Simulation summary

InGa$_3$P$_4$ in #8 / DFT-LDA / calculated band gap: 1.07 eV
Mn3Sn in P63/mmc, +1% biaxial strain in the (0001) plane / GGA-PBEsol / relative change in the (0001) interplanar spacing: -0.552 %
AgCrTe$_2$ in #160 / r²SCAN / magnetic moment: 0.75 μ_B/atom
KBiTi$_2$O$_6$ in #38 / MACE-MPA-0 (machine-learned potential) / heat of formation: -2.59 eV atom⁻¹
hexagonal Na3Sb in P63/mmc, +1.5% biaxial strain in the (0001) plane, other dimensions held / r²SCAN (remark: without LO-TO splitting) / maximum zone-center phonon frequency (no LO-TO splitting): 201 cm⁻¹
Pb$_2$HfTiO$_6$ in #99, -0.75% (100) biaxial strain / PBEsol+U / V/N: 13.3 A^3/atom
K2CuCl4 in P4/mmm / GGA-PBEsol (remark: not the ground state) / magnetic moment: 0.14 μ_B/atom
RbLiNb$_2$O$_6$ in #155 / HSE06@PBE / calculated band gap: 3.62 eV
Bi$_2$Te$_2$S, freestanding sheet, uniaxial strain of +3.6% parallel to the shortest primitive vector / HSE / calculated band gap: 1.29 eV
Na$_4$FeNi$_3$O$_8$ in #12 / PBE+U / cell parameter a: 10.33 angstrom / unit-cell edge length b: 6.100 angstrom / unit-cell parameter c: 6.416 angstrom / angle between the a and c axes of the conventional cell: 123.7 °
Ba$_2$MnHgS$_4$ in #123, +4.5% shear, axes [100] and [001] / HSE / calculated band gap: 0.00 eV
CoCdB$_2$ in #38, under 2.5 GPa / GGA-PBEsol / cell parameter a: 2.932 angstrom / unit-cell edge length b: 2.716 angstrom / unit-cell parameter c: 10.56 angstrom / calculated density: 7.622 g/cm3 / ⟨d$_{NN}$⟩: 2.008 angstrom / shortest Cd–X distance (X in the first shell): 2.639 angstrom
NaLaZr2O6 in Imm2 / SevenNet-0+D3(BJ) (machine-learned potential) / V/N: 13.7 A^3/atom
η2-AlCu, uniaxially strained by +0.8% along [100] / GGA-PBEsol / V/N: 13.8 A^3/atom; vs experimental value: unstrained AlCu (C2/m): volume 14.03 Å³/atom (diffraction)
RuRhCo$_2$ in #65, +0.8% (001) biaxial strain / r2SCAN+rVV10 / magnetic moment: 1.56 μ_B/atom
rock-salt RbBr in Fm-3m, at 4 GPa / MACE-MPA-0+D3(BJ) (machine-learned potential) / V/N: 33.6 A^3/atom; vs experimental value: RbBr (Fm-3m) at ambient pressure: volume 40.65 Å³/atom (diffraction)
K4Cl3Br in R-3m, +3% biaxial strain in the (0001) plane / GGA-PBEsol / V/N: 32.4 A^3/atom
Ga2Al2N3As in P3m1 / GGA-PBE / heat of formation: -0.55 eV atom⁻¹
HfTi$_6$N$_7$ in #12, uniaxially strained by -2.4% along [001] / r²SCAN / cell parameter a: 13.27 angstrom / unit-cell edge length b: 3.048 angstrom / unit-cell parameter c: 7.250 angstrom / calculated density: 6.860 g/cm3 / ⟨d$_{NN}$⟩: 2.103 angstrom / shortest N–X distance (X in the first shell): 2.068 angstrom
Hf$_2$MoMnAl$_2$ in #38 / GGA-PBE / V/N: 16.8 A^3/atom
Nb$_3$CN$_2$ in #164, -2.4% (0001) biaxial strain / PET-MAD-S 1.6 (machine-learned potential) / strain energy per atom: 9.918 meV/atom / mean in-plane normal stress in the tension-positive convention: -5.996 GPa
SrAl$_2$HfO$_6$ in #123 / GGA-PBEsol / reciprocal of the direction-averaged inverse hole effective mass: 0.819 m₀
sodium metaphosphate (NaPO$_3$) in #167 / GGA-PBE / heat of formation: -1.57 eV atom⁻¹; vs experimental value: NaPO3 (phase not stated): formation enthalpy -2.503 eV/atom (298 K)
zircon-type scandium phosphate, (001)-plane biaxial strain: +1%, cell clamped out of plane / DFT-LDA (remark: doubtful) / CBM effective mass: 2.16 m₀
iron (Fe) in #229 / DFT-LDA / c$_{12}$: 195.2 GPa / c$_{44}$: 152.9 GPa / maximum atom-resolved spin moment: 1.945 μ_B; vs experimental value: C12 141 GPa (α, bcc, single crystal, 298 K), C44 116 GPa (α (ferrite), single crystal), ordered moment 2.2 μB (for Fe, polarized neutron diffraction)
TaNbW$_2$ in #10, uniaxially strained by -1% along [100] / GGA-PBEsol / V/N: 16.4 A^3/atom
Tm$_3$Mn$_2$C$_6$ in #176 / GGA-PBE / heat of formation: -0.29 eV atom⁻¹
La$_2$Ag$_4$MgTl in #123 / GGA-PBE / DOS within ~0.2 eV of E$_F$: 0.745 states/eV per atom
SiGeO$_4$ in #4, -3% (001) biaxial strain / PW91 (remark: doubtful) / reciprocal of the direction-averaged inverse hole effective mass: 3.247 m₀
ZrNbN2 in P-6m2, -1.5% biaxial strain in the (0001) plane / GGA-PBE / V/N: 11.1 A^3/atom
Mn$_2$SbO$_4$ in #2 / PBE+U / heat of formation: -1.81 eV atom⁻¹
B20 RhSn, uniaxially strained by +0.5% along [110] / DFT-LDA (remark: doubtful) / DOS within ~0.2 eV of E$_F$: 0.234 states/eV per atom